DFT-LDA gives CdNiPt2 (space group C2/m) (under biaxial strain of -0.5% in the (010) plane) a lattice parameter a of 9.012 Å, a cell length b of 2.786 Å, a unit cell dimension c of 4.692 Å, a ρ of 16.20 g/cm³, an average nearest-neighbor distance of 2.650 Å and a smallest first-neighbour distance of platinum of 2.626 Å.
DFT (PBEsol) predicts that κ-AlCo3C has a ρ of 7.123 g/cm³, an average nearest-neighbor distance of 1.999 Å, a lattice parameter a of 3.692 Å and an average distance from the Co site to its 2 nearest neighbors of 1.846 Å.
DFT (PBE) gives AlInMn (space group Fmmm) (under biaxial strain of -2.4% in the (010) plane) a magnetic moment of 0.58 Bohr magnetons per atom.
DFT-LDA predicts that wurtzite InSb ((0001) in-plane biaxial strain of +2%, no out-of-plane cell relaxation) (remark: without LO-TO splitting) has a highest-frequency Γ mode without LO–TO splitting of 169 cm-1. Experiment gives unstrained InSb (zinc blende, F-43m) a highest zone-centre phonon of 180 cm⁻¹ (Raman spectroscopy).
PBE+D3(BJ) predicts that BiLuNaI (space group P4/mmm) has a volume of 30.1 Å³/atom.
DFT-LDA gives Pt2SnTe6 (space group P-3m1) (remark: doubtful: it includes the strain energy of another functional's geometry) a formation energy from the elements of -0.31 eV atom⁻¹.
DFT (PBE) gives Al3PSb2 (space group I-4m2) a softest optical mode frequency at q = 0 (negative if unstable) of 61.66 cm-1.
PET-OMat-S (machine-learned potential) predicts that ThRu2Sn2 (space group I4/mmm) has a G_VRH of 30.93 GPa, a Young's modulus (Voigt–Reuss–Hill average) of 85.81 GPa, an elastic stiffness coefficient c11 of 153.6 GPa, an elastic stiffness coefficient c12 of 133.4 GPa, an elastic stiffness coefficient c13 of 94.20 GPa and an elastic stiffness coefficient c33 of 191.2 GPa.